We ran GGA-PBE on a (001)-oriented CrB-type scandium monosilicide surface (5.5-Å-thick slab) and found that its work function is 3.64 eV.
When the (100) surface of TiNiGe (Pnma) (12.3 Å film) is calculated with TPSS, the work function is 2.73 eV.
When the (001) surface of ZrGe2 (Cmcm) (3.8 Å film) is calculated with GGA-PBEsol, the work function is 4.31 eV.
We ran GGA-PBE on tantalum substituting for niobium in a sheet of NbSSe (+1% in-plane biaxial strain, 25% Ta doping) (remark: doubtful) and found that its work function is 5.66 eV.
We ran GGA-PBEsol on a (010)-oriented marcasite-type copper diselenide surface (6.1-Å-thick slab) and found that its work function is 5.21 eV.
When a (110)-oriented orthorhombic Pt$_{2}$SrBaSb$_{6}$ surface (Amm2, #38) (5.3-Å-thick slab) is calculated with GGA-PBE (remark: doubtful), the work function is 3.58 eV.
We ran GGA-PBEsol on a (0001)-oriented hcp elemental manganese surface (P6$_{3}$/mmc, #194) (12.0-Å-thick slab) (remark: doubtful) and found that its work function is 5.07 eV. Experiment gives Mn (I-43m) a work function of 4.1 eV (photoelectric).
We ran LDA on a two-dimensional structure of rhombohedral ScSbSe$_{2}$Te (R3m, #160) (2 ML) (remark: doubtful) and found that its work function is 3.95 eV.
We ran PBE+D3(BJ) on a two-dimensional structure of trigonal HfSeTe (P$\bar{3}$m1, #164) (2 ML) and found that its work function is 4.75 eV.
We ran WC on a (100)-oriented D022 titanium trialuminide surface (5.7-Å-thick slab) and found that its work function is 4.39 eV.
We ran GGA-PBEsol on a (100)-oriented monoclinic TiHfGeSi$_{3}$ surface (C2, #5) (4.3-Å-thick slab) and found that its work function is 4.27 eV.
When a film with its surfaces parallel to the (0001) planes of Mo$_{5}$W$_{2}$ (slab thickness ca. 13 Å, Miller indices {111} referred to the underlying cubic lattice) is calculated with GGA-PBEsol, the work function is 4.07 eV.
When a (11$\bar{2}$0)-oriented WC-type niobium(III) nitride surface (7.4-Å-thick slab) is calculated with GGA-PBEsol, the work function is 4.14 eV. Experimentally, NbN (phase not stated) has a work function of 3.92 eV.
When a film with its surfaces parallel to the (010) planes of NbTa (slab thickness ca. 14 Å, Miller indices {110} in the underlying cubic lattice, V substitution at the outermost Nb positions) is calculated with GGA-PBEsol, the work function is 4.55 eV.
When a two-dimensional structure of orthorhombic carbon (C) (Fmmm, #69) (3 ML) is calculated with HSE (remark: doubtful), the work function is 4.34 eV. In the lab, C (P63/mmc) shows a work function of 4.8 eV (film, 7 layers, Kelvin probe force microscopy in ultra-high vacuum).
When a (001)-oriented monoclinic Cu$_{2}$Co$_{3}$ surface (C2/m, #12) (3.9-Å-thick slab) is calculated with GGA-PBE, the work function is 4.06 eV.
We ran GGA-PBEsol on a (100)-oriented rutile vanadium(IV) oxide surface (P4$_{2}$/mnm, #136) (6.8-Å-thick slab) and found that its work function is 5.73 eV. When VO2 (P21/c) is measured, the work function is 4.81 eV.
When a film with its surfaces parallel to the (311) planes of gold (Au) (~12 Å thick, outermost Au replaced by Fe) is calculated with GGA-PBE, the work function is 4.35 eV.
When a (101)-oriented surface of tetragonal ditantalum silicide (Ta$_{2}$Si) (I4/mcm, #140) (7.9-Å-thick slab) is calculated with r²SCAN, the work function is 4.03 eV.
When a (11$\bar{2}$0)-oriented hexagonal WZrC$_{2}$ surface (P$\bar{6}$m2, #187) (9.1-Å-thick slab) is calculated with WC, the work function is 3.02 eV.
When a (001)-oriented monoclinic Al$_{4}$Mg surface (C2/m, #12) (12.5-Å-thick slab) is calculated with GGA-PBEsol, the work function is 4.35 eV.
We ran GGA-PBE on tellurium substituting for bromine in a sheet of Ge$_{2}$PBr (Te doping level: 25%) and found that its work function is 5.21 eV.
We ran PBE+D3(BJ) on a two-dimensional structure of trigonal Ti$_{4}$S$_{4}$TeSe$_{3}$ (P3m1, #156) (1-layer) and found that its work function is 5.36 eV.
We ran GGA-PBE on a (11$\bar{2}$0)-oriented rhombohedral NiFe$_{2}$CrTi$_{4}$ surface (R3m, #160) (10.6-Å-thick slab) (remark: doubtful) and found that its work function is 4.40 eV.
We ran GGA-PBE on As substituting for Te (site 1 of 3) in a sheet of Hf2ZrSe3Te3 (16.7% As) and found that its work function is 5.25 eV.
When a (11$\bar{2}$0)-oriented surface of rhombohedral strontium disilicide (SrSi$_{2}$) (R$\bar{3}$m, #166) (5.8-Å-thick slab) is calculated with PW91 (remark: doubtful), the work function is 2.11 eV.
When a (010)-oriented monoclinic W$_{3}$Ge$_{2}$Si$_{4}$ surface (C2/m, #12) (4.6-Å-thick slab) is calculated with GGA-PBEsol, the work function is 4.61 eV.
When a (11$\bar{2}$0)-oriented trigonal WHfC surface (P3m1, #156) (7.7-Å-thick slab) is calculated with GGA-PBEsol, the work function is 3.56 eV.
We ran GGA-PBE on the (001) surface of orthorhombic MnP (Pnma) (5.8 Å film) and found that its work function is 5.03 eV.
When the (100) surface of Pd4S (P-421c) (10.2 Å film) is calculated with r²SCAN, the work function is 4.80 eV.
When the (110) surface of FeNi2Zn (Pmmm) (8.1 Å film) is calculated with GGA-PBE, the work function is 4.48 eV.
We ran r2SCAN+D3(BJ) on a (11$\bar{2}$0)-oriented β-moly disilicide surface (P6$_{2}$22, #180) (6.1-Å-thick slab) and found that its work function is 4.25 eV. When MoSi2 (I4/mmm) is measured, the work function is 4.5 eV (approximate mid-value of reported values).